First-principles data

Crystal & Space group & Case & lab value & Theory & Remark & Relative permittivity ε$_{r}$ (electronic contribution, averaged over directions) & Directionally averaged long-wavelength refractive index \\
\hline
hexagonal PbCdSSe & P6$_{3}$mc & -1.5% [0001] uniaxial strain & - & PBE & doubtful & 8.387 & 2.896 \\
cubic tin sulfide SnS$_{2}$ & Fd$\bar{3}$m & - & SnS2 (P-3m1): electronic permittivity 5.7 (along c), refractive index 2.85 (in the basal plane) & AM05 & doubtful & 6.888 & 2.624 \\
chalcopyrite MgSiAs$_{2}$ & - & - & - & PBEsol & doubtful & 10.30 & 3.209 \\
Ga2Al2PAs3 & P-4m2 & - & - & PBEsol & doubtful & 10.98 & 3.313 \\